First-principles data

formula; space group; system; experiment; method; remark; result
Ga6SbBi5; Cm; -1.5% uniaxial strain along [010]; -; BLYP; doubtful; "density of states N(E) averaged over approximately EF ± 0.4 eV 0.163 states/eV per atom; E(ε) − E(0) 1.144 meV/atom"
Ta2NbP3; P-62m; -; -; DFT-r2SCAN; -; density of states N(E) averaged over approximately EF ± 0.4 eV 0.180 states/eV per atom
WZr3Te8; P-6m2, No. 187; -; -; rVV10; -; density of states N(E) averaged over approximately EF ± 0.4 eV 0.436 states/eV per atom
Ni; Fm-3m; spins ferromagnetic; Ni (Fm-3m): ordered moment 0.6 μB (for Ni, reduced to saturation at 0 K), plasma energy 4.9 eV, product of resistivity and mean free path 18.3 10⁻¹⁶ Ω m² (film, 295 K, by Fuchs' model, Fuchs-Sondheimer fit of resistivity against thickness); DFT-r2SCAN; -; "density of states N(E) averaged over approximately EF ± 0.4 eV 1.209 states/eV per atom; spin polarization near the Fermi level -75.96 %; largest atomic spin magnetic moment 0.747 μB; ħω_p (directional average) 7.755 eV; directionally averaged resistivity–mean free path product 4.434 10⁻¹⁶ Ω m²"
WTiS4; Imma, No. 74; at 10 GPa; -; DFT-r2SCAN; doubtful: the average over energy may be far from the value at the Fermi level itself, and can even change the other way; density of states N(E) averaged over approximately EF ± 0.4 eV 0.431 states/eV per atom
MnP; Pnma, No. 62; -; ordered moment 1.29 μB (for Mn, roughly, in the ferromagnetic phase); DFT-PBEsol; -; "density of states N(E) averaged over approximately EF ± 0.4 eV 0.711 states/eV per atom; spin polarization near the Fermi level -20.96 %; largest atomic spin magnetic moment 1.317 μB"
NbTiRu2O8; P2/m, No. 10; -; -; DFT-PBE; -; density of states N(E) averaged over approximately EF ± 0.4 eV 0.669 states/eV per atom
NbTi2W3N6; P3m1; at 7.5 GPa; -; DFT-PBEsol; -; density of states N(E) averaged over approximately EF ± 0.4 eV 0.389 states/eV per atom
PdCo3Si8; Cmmm, No. 65; -; -; r²SCAN+rVV10; -; density of states N(E) averaged over approximately EF ± 0.4 eV 0.238 states/eV per atom
Ba2LaCu3O7; Pmmm; -; -; LDA+U; -; density of states N(E) averaged over approximately EF ± 0.4 eV 0.399 states/eV per atom
Mo3ReS8; Pmm2, No. 25; -; -; rev-vdW-DF2; -; density of states N(E) averaged over approximately EF ± 0.4 eV 0.259 states/eV per atom
Ni2GeSi; P21/c, No. 14; -; -; DFT-r2SCAN; -; density of states N(E) averaged over approximately EF ± 0.4 eV 0.293 states/eV per atom
W3ReS4Se4; P3m1, No. 156; at 4 GPa; -; optB88-vdW; -; density of states N(E) averaged over approximately EF ± 0.4 eV 0.229 states/eV per atom
Ti2NbMoAl12; Pmmm, No. 47; -1.5% biaxial strain in the (100) plane; -; DFT-PBE; -; density of states N(E) averaged over approximately EF ± 0.4 eV 0.305 states/eV per atom
NbW4GeSi9; I4mm, No. 107; -; -; DFT-r2SCAN; -; density of states N(E) averaged over approximately EF ± 0.4 eV 0.180 states/eV per atom
Co4Pt2TiNiAl8; Imm2, No. 44; +1% biaxial strain in the (001) plane; -; DFT-PBE; -; "density of states N(E) averaged over approximately EF ± 0.4 eV 0.547 states/eV per atom; E(ε) − E(0) 1.903 meV/atom; average in-plane stress (tensile positive) 2.414 GPa"